Calculated properties

Task: estimate the GGA-PBE result for hexagonal ordered CoNiSi$_{0.5}$Ge$_{0.5}$ (P-6m2).
Answer: density of states within about 0.2 eV of the Fermi level 0.743 states/eV per atom

Q: What does GGA-PBE give for CoPdGe (P-62m)?
A: The density of states within about 0.2 eV of the Fermi level is 0.997 states/eV per atom, the spin polarisation near the Fermi level is -55.02 % and the largest spin moment on one atom is 0.789 μB.

In the lab, AuZn (Pm-3m) shows a C11 of 147.4 GPa (single crystal, experiment) and a C12 of 133.9 GPa (single crystal, experiment).
Q: What does GGA-PBE give for beta′-AuZn?
A: The density of states within about 0.2 eV of the Fermi level is 0.237 states/eV per atom, the mean Fermi velocity is 14.88 10⁵ m/s, the shear modulus (Hill average) is 19.07 GPa, the Young's modulus (Hill average) is 54.31 GPa, the elastic constant C11 is 124.3 GPa and the elastic constant C12 is 116.7 GPa.

Q: What does rev-vdW-DF2 give for hexagonal AsFW (P-6m2) (constrained to the WPF lattice)?
A: The density of states within about 0.2 eV of the Fermi level is 0.861 states/eV per atom.

Task: estimate the GGA-PBEsol result for tetragonal N$_2$NbTi (P4/mmm) (+1.6% (110) biaxial strain).
Answer: density of states within about 0.2 eV of the Fermi level 0.484 states/eV per atom, energy relative to the unstrained cell 11.32 meV/atom and mean in-plane stress, positive in tension 11.63 GPa

Task: estimate the r2SCAN+rVV10 result for orthorhombic ordered PbTe$_{0.5}$S$_{0.5}$ (Fmmm).
Answer: density of states within about 0.2 eV of the Fermi level 0.172 states/eV per atom

Q: What does GGA-PBEsol give for rhombohedral Cr$_3$In$_2$ (R-3m)?
A: The density of states within about 0.2 eV of the Fermi level is 1.060 states/eV per atom.

Task: estimate the GGA-PBEsol result for SrPd2Ge2 (I4/mmm) (at 8 GPa).
Answer: density of states within about 0.2 eV of the Fermi level 0.571 states/eV per atom

Task: estimate the GGA-PBEsol result for hexagonal Al$_3$Ge (P6$_3$/mmc).
Answer: density of states within about 0.2 eV of the Fermi level 0.464 states/eV per atom

Task: estimate the rev-vdW-DF2 result for trigonal Pt$_3$S$_5$Se (P3m1) (+3% (0001) biaxial strain) (remark: doubtful).
Answer: density of states within about 0.2 eV of the Fermi level 0.120 states/eV per atom

Task: estimate the PBE+D3(BJ) result for rhombohedral AsGaInN (R3m).
Answer: density of states within about 0.2 eV of the Fermi level 0.105 states/eV per atom

Task: estimate the rev-vdW-DF2 result for trigonal PdReTe$_4$ (P-3m1).
Answer: density of states within about 0.2 eV of the Fermi level 0.925 states/eV per atom

Q: What does RPBE give for hexagonal ordered Na$_{0.5}$Li$_{0.5}$Ba$_3$N (P-6m2) (+3% (0001) biaxial strain)?
A: The density of states within about 0.2 eV of the Fermi level is 0.685 states/eV per atom, the energy relative to the unstrained cell is 8.783 meV/atom and the mean in-plane stress, positive in tension is 1.069 GPa.

Q: What does LDA give for rhombohedral AuCl$_6$LiTa (R3)?
A: The density of states within about 0.2 eV of the Fermi level is 0.609 states/eV per atom.

Task: estimate the r²SCAN result for Mn3FeSi4 (R3).
Answer: density of states within about 0.2 eV of the Fermi level 0.949 states/eV per atom

Task: estimate the GGA-PBE result for cubic CuO$_6$Sr$_2$Te (Fm-3m) (remark: doubtful: a missing or small moment may come from starting with too little spin, or none).
Answer: density of states within about 0.2 eV of the Fermi level 0.356 states/eV per atom